When unstrained La4Ti3O12 (R-3) is measured, the volume is 12.33 Å³/atom (diffraction). DFT (PBEsol) predicts that La4Ti3O12 (#148) (-1.2% isotropic strain within the (11-20) plane) has a mean atomic volume of 11.9 Å³ per atom.

hybrid DFT (HSE06) predicts that Zn3V2O8 (#64) has an E_form of -2.02 eV per atom.

r2SCAN+SOC predicts that ScZnAg2 (#99) has an E_form of -0.18 eV per atom.

PBEsol+D3(BJ) predicts that MgZn3Se2Te2 (#5) (remark: doubtful: it includes the strain energy of another functional's geometry) has an E_mix (ref. Zn2SeTe and Mg2SeTe, both I-42d) of 9.448 meV/atom.

optB88-vdW gives Ba4CaSe5 (R-3m) an E_form of -2.16 eV per atom.

DFT (r2SCAN) predicts that Zn2SiGePAs3 (P1) has a lowest zone-center optical phonon frequency (negative if imaginary) of 82.93 cm^-1.

MGGAC gives VNi5 (#65) a density of states within about 0.2 eV of the Fermi energy of 1.044 states/eV per atom.

DFT (PBEsol) predicts that Co4Zn (#87) (under 8 GPa) (remark: without LO-TO splitting) has a highest Γ-point phonon frequency of 293 cm^-1.

SCAN gives WMoSiGe3 (Cm) (remark: doubtful: it includes the strain energy of another functional's geometry) an E_form of -0.12 eV per atom.

DFT (r2SCAN) predicts that Cd2AsI (#122) has a harmonic mean of the directional hole effective masses of 0.625 mₑ.

BEEF-vdW gives Ru4NiPd3P4 (#215) a mean atomic volume of 14.4 Å³ per atom.

hybrid DFT (HSE06) predicts that FeIrSi8 (#65) has a mean atomic volume of 14.9 Å³ per atom.